Simulation summary

Q: What does PET-OMAD-S (machine-learned potential) give for a neutral Mo-on-Ti antisite defect in CMoTi (space group P3m1, no. 156) (27-atom cell, from the pure elements)?
A: The formation energy E_f is 1.02 eV.

Task: estimate the MACE-MPA-0 (machine-learned potential) result for C₂CuN₂S₂ (space group P1̄, no. 2) (remark: not the ground state; doubtful: it includes the strain energy of another functional's geometry).
Answer: E_form 0.18 eV/atom

Task: estimate the DFT-PBEsol result for the (001) surface of NiO (space group Fm-3m) (10.2 Å film) (remark: not the ground state).
Answer: mean distance to the closest neighbouring atom 1.984 angstrom

Experiment gives CdS (F-43m) a volume of 24.81 Å³/atom (diffraction).
Task: estimate the DFT (LDA) result for cadmium monosulfide (CdS) (space group P6₃/mmc, no. 194).
Answer: average volume per atom 19.8 A^3/atom